DFT results

Ag2Se [#224], at p = 1 GPa by LDA → a 5.485 Å, ρ 5.931 g/cm3, mean nearest-neighbour (NN) spacing 2.375 Å, smallest first-neighbour distance of silver 2.375 Å, maximum first-shell bond length around silver 2.375 Å, relative volume change -1.829 % [experimental value: Ag2Se (P212121) at ambient pressure: density 8 g/cm³]
In3As2P [#156] by GGA-PBEsol → a 4.256 Å, c 10.43 Å, ρ 5.328 g/cm3, mean nearest-neighbour (NN) spacing 2.591 Å
ordered Hf0.25Zr0.5Ti0.25O2 [#111] by GGA-PBEsol → a 5.046 Å, c 5.034 Å, ρ 6.953 g/cm3, mean nearest-neighbour (NN) spacing 1.989 Å, smallest first-neighbour distance of zirconium 2.097 Å, maximum first-shell bond length around zirconium 2.313 Å
δ-MoN [P63mc], +1.6% biaxial strain in the (0001) plane by r²SCAN → a 5.841 Å, c 5.585 Å, ρ 8.851 g/cm3, mean nearest-neighbour (NN) spacing 2.150 Å, smallest first-neighbour distance of molybdenum 2.139 Å, maximum first-shell bond length around molybdenum 2.236 Å [experimental value: unstrained MoN (hexagonal, N superlattice, P63mc): a = 5.725, c = 5.608 Å; unstrained MoN (phase not stated): density 9180 kg/m³]
Pb2SnTiO6 [#38], -0.5% (001) biaxial strain by GGA-PBEsol → a 3.975 Å, cell parameter along the b axis 7.926 Å, c 8.306 Å, ρ 8.592 g/cm3, mean nearest-neighbour (NN) spacing 2.041 Å, smallest first-neighbour distance of titanium 1.787 Å
MgSnAs2 [#160], -4.5% axial strain in the [0001] direction by GGA-PBEsol → a 4.330 Å, c 19.83 Å, ρ 4.532 g/cm3, mean nearest-neighbour (NN) spacing 2.558 Å, smallest first-neighbour distance of tin 2.535 Å, maximum first-shell bond length around tin 2.719 Å
MnS [Cmc21], +0.5% uniaxial strain along [001] by GGA-PBEsol → a 3.809 Å, cell parameter along the b axis 6.400 Å, c 6.353 Å, ρ 3.731 g/cm3, mean nearest-neighbour (NN) spacing 2.315 Å, smallest first-neighbour distance of manganese 2.315 Å [experimental value: unstrained MnS (Fm-3m): density 4 g/cm³]
Gd3ZnGaS7 [P63] by PBE+U → a 9.836 Å, c 6.260 Å
CsSn2Cl5 [I4/mcm] by GGA-PBE → a 8.228 Å, c 15.56 Å, ρ 3.451 g/cm3, mean nearest-neighbour (NN) spacing 2.788 Å, smallest first-neighbour distance of cesium 3.676 Å, maximum first-shell bond length around cesium 3.891 Å [experimental value: a = 8.153, c = 14.882 Å (diffraction)]
PtTe [R-3m] by PBE+D3(BJ) → a 3.962 Å, c 19.57 Å, ρ 12.08 g/cm3, mean nearest-neighbour (NN) spacing 2.601 Å, smallest first-neighbour distance of tellurium 2.601 Å, maximum first-shell bond length around tellurium 2.601 Å [experimental value: a = 3.953, c = 19.794 Å (single crystal, 200 K, single-crystal X-ray diffraction)]
NaAgHgO2 [#107], at p = 2.5 GPa by GGA-PBEsol → a 3.326 Å, c 13.32 Å, ρ 8.189 g/cm3, mean nearest-neighbour (NN) spacing 2.137 Å, relative volume change -3.494 %
ordered CdSe0.2Te0.8 [#139], at p = 4 GPa by r²SCAN → a 4.160 Å, c 29.56 Å, ρ 7.475 g/cm3, mean nearest-neighbour (NN) spacing 2.881 Å, smallest first-neighbour distance of selenium 2.780 Å, maximum first-shell bond length around selenium 2.941 Å
Ge3SSeTe [#8], +0.8% axial strain in the [001] direction by GGA-PBE → a 17.66 Å, cell parameter along the b axis 3.999 Å, c 4.312 Å, ρ 5.035 g/cm3, mean nearest-neighbour (NN) spacing 2.614 Å, smallest first-neighbour distance of sulfur 2.488 Å
Au [Fm-3m] by GGA-PBE → a 4.157 Å, ρ 18.21 g/cm3, mean nearest-neighbour (NN) spacing 2.939 Å [experimental value: a = 4.079 Å (fcc, 298 K, X-ray diffraction), density 19.32 g/cm³ (fcc, 273 K)]
ordered Hf0.25Zr0.25Ti0.5O2 [#21] by GGA-PBE → a 5.537 Å, cell parameter along the b axis 10.22 Å, c 5.537 Å, ρ 5.231 g/cm3, mean nearest-neighbour (NN) spacing 1.997 Å
thortveitite-type Mg2As2O7 [#12], +3% (010) biaxial strain by GGA-PBE → a 6.847 Å, cell parameter along the b axis 8.425 Å, c 4.974 Å, ρ 3.696 g/cm3, mean nearest-neighbour (NN) spacing 1.775 Å, smallest first-neighbour distance of oxygen 1.697 Å [experimental value: Mg2As2O7 (C2/m): a = 6.567, b = 8.524, c = 4.739 Å (X-ray diffraction, on the paper's own axes); unstrained Mg2As2O7 (thortveitite type, C2/m): density 4.004 g/cm³ (X-ray density)]